DFT results

trigonal NaLaSnI3Br3 (P3, no. 143) / DFT (PBE) / formation energy: -1.30 eV per atom
Rh2O3(II)-type Al2O3 / r2SCAN meta-GGA (remark: without LO-TO splitting) / top zone-centre optical mode: 814 cm^-1; vs measured: Al2O3 (corundum, R-3c): highest zone-centre phonon 751 cm⁻¹ (ceramic, Raman backscattering)